DFT results

YLaAl2Si2 in Imm2 was studied in PET-OMat-S (machine-learned potential), where its formation energy equals -0.63 eV/atom.

Within LDA, Ge2Sn in P-3m1 is found to have a density of states within about 0.2 eV of the Fermi level of 0.153 states/eV per atom.

WMoO6 in P4mm ((001)-plane biaxial strain: -1%) was studied in PBE, where its computed smallest direct gap equals 0.176 eV.

Within WC, Ti4GeC3 in P-43m (remark: doubtful: it includes the strain energy of another functional's geometry) is found to have a formation energy of 0.02 eV/atom.

Within LDA, BaSrZr2O6 in Amm2 is found to have a formation energy of -3.66 eV/atom.

Within PBEsol, LaY2LuO6 in Pm is found to have a lowest optical phonon at the zone centre (negative if imaginary) of 80.87 cm⁻¹.

PbSi5Ge5C in Cm was studied in PBEsol, where its density equals 4.839 g/cm³, its mean distance to the nearest neighbour equals 2.260 Å, its lattice constant a equals 12.77 Å, its lattice constant b equals 3.899 Å, its lattice constant c equals 11.00 Å and its β of the conventional cell equals 115.1 °.

Within SevenNet-0 (machine-learned potential), NaAuHg in P-6m2 is found to have a lowest optical phonon at the zone centre (negative if imaginary) of 35.60 cm⁻¹.

Within PET-OMat-S (machine-learned potential), Ga3In3N4As2 in Cm (remark: without LO-TO splitting) is found to have a highest zone-center phonon of 552 cm-1.

Within PBE, K2TaNbO6 in P4/mmm (remark: doubtful: it includes the strain energy of another functional's geometry) is found to have a formation energy of -2.57 eV/atom.

Within PW91, MgCdZnO3 in P3m1 (remark: doubtful: it includes the strain energy of another functional's geometry) is found to have a formation energy of -1.69 eV/atom.

Within PBEsol, half-Heusler ScAuSn in F-43m (+3% [001] uniaxial strain) is found to have an energy relative to the unstrained cell of 5.645 meV/atom and a uniaxial stress, positive in tension of 2.688 GPa.

Within PBEsol, TaTiRu2 in P4/mmm is found to have a volume of 14.9 Å³/atom.

Zr2SiN4 in I-42d was studied in PET-MAD-S 1.6 (machine-learned potential), where its elastic constant C44 equals 114.4 GPa, its Poisson's ratio (Hill average) equals 0.299, its longitudinal speed of sound in a polycrystal equals 7.643 km/s, its transverse speed of sound in a polycrystal equals 4.095 km/s and its elastic Debye temperature equals 585.4 K.

Within PBE, Cu6SnGe in Pmm2 (+2% [001] uniaxial strain) is found to have a volume of 13.9 Å³/atom.

Ba2ZrTiO6 in P4/mmm (+3% strain along [001], no Poisson relaxation) was studied in rigid-ion Morse (force field), where its energy relative to the unstrained cell equals 10.63 meV/atom and its uniaxial stress, positive in tension equals 7.750 GPa.

Measurements on HfSiO4 (phase not stated) find an electronic permittivity of 3.8. Within PBEsol, HfSiO4 in P-6m2 is found to have a lowest optical phonon at the zone centre (negative if imaginary) of 18.09 cm⁻¹, a mean electronic relative permittivity of 2.248, a long-wavelength refractive index (mean over directions) of 1.499 and a birefringence (extraordinary less ordinary index) of 0.006.

Within PBE, TiMo2CrB4 in Amm2 is found to have a magnetic moment of 0.06 μB/atom.

HfZrN2 in P4/mmm was studied in PBEsol, where its lowest optical phonon at the zone centre (negative if imaginary) equals 177.3 cm⁻¹.

In2GaAlO6 in P-6m2 (+1% biaxial strain in the (0001) plane) was studied in MACE-MPA-0 (machine-learned potential), where its energy relative to the unstrained cell equals 2.047 meV/atom and its mean in-plane stress, positive in tension equals 2.769 GPa.

LiAg2 in P-62m (-2.4% uniaxial strain along [1-100]) was studied in MACE-MPA-0 (machine-learned potential), where its energy relative to the unstrained cell equals 1.830 meV/atom and its uniaxial stress, positive in tension equals -1.425 GPa.

Within SevenNet-l3i5 (machine-learned potential), AlIn5P6 in Cm is found to have an elastic Debye temperature of 336.6 K.

Within PBE, GaAlNAs in P3m1 ((0001)-plane biaxial strain: -2%) is found to have a density of states within about 0.2 eV of the Fermi level of 0.136 states/eV per atom, an energy relative to the unstrained cell of 8.126 meV/atom and a mean in-plane stress, positive in tension of -3.929 GPa.

Within HSE06@PBE, SnSi2 in I-4m2 ((001) in-plane biaxial strain of -2.25%, no out-of-plane cell relaxation) is found to have a computed band gap of 0.75 eV.

Within LDA, NbPtS2Se2 in P2/m (remark: doubtful: it includes the strain energy of another functional's geometry) is found to have a formation energy of -0.57 eV/atom.

MgCu6Zn in P4/mmm ((110)-plane biaxial strain: -0.8%) was studied in r2SCAN, where its density of states within about 0.2 eV of the Fermi level equals 0.280 states/eV per atom, its energy relative to the unstrained cell equals 1.455 meV/atom and its mean in-plane stress, positive in tension equals -1.887 GPa.

Sn6C5 in C2/m was studied in PBE+D3 (remark: without LO-TO splitting), where its highest zone-center phonon equals 466 cm-1.

In experiments on Sc2O3 (Ia-3), the volume is 11.92 Å³/atom (diffraction). Sc2O3 in R3m was studied in PET-OMat-S+D3(BJ) (machine-learned potential), where its volume equals 12.3 Å³/atom.

Within r2SCAN+rVV10, CoFePtNi in Pmmm (remark: doubtful: it includes the strain energy of another functional's geometry) is found to have a formation energy of -0.22 eV/atom.

As measured, unstrained Li3N (hexagonal alpha-Li3N, P6/mmm) has a band gap of 2.18 eV (single crystal, optical measurement). Li3N in P6/mmm (+1.5% biaxial strain in the (10-10) plane) was studied in PBE0, where its computed band gap equals 2.61 eV.

spinel Y2CdS4 ((001)-plane biaxial strain: +0.5%) was studied in PBEsol, where its volume equals 24.7 Å³/atom.

When ZnSe (zincblende, F-43m) is measured, the hole mass is 0.6 m_e. Within WC, hexagonal ZnSe is found to have a hole mass (harmonic mean over directions) of 0.237 m_e.